Simulation summary

At the HSE06+D3 level, UB4 [P4/mbm] shows a V/N of 9.7 A^3/atom. As measured, it has a volume of 9.97 Å³/atom (diffraction).
At the r2SCANh level, monoclinic YCd₄O(BO₃)₃ [No. 8] shows a V/N of 11.8 A^3/atom. In experiments on it, the volume is 11.94 Å³/atom (293 K, diffraction).
At the r2SCAN+D4 level, double perovskite Ba₂NiWO₆ shows a calculated electronic band gap of 3.04 eV. In the lab, it shows a band gap of 3.2 eV (powder, UV-visible diffuse reflectance).
According to DFT-PBEsol, Pd has a local spin moment on Pd of 0.00 Bohr magnetons.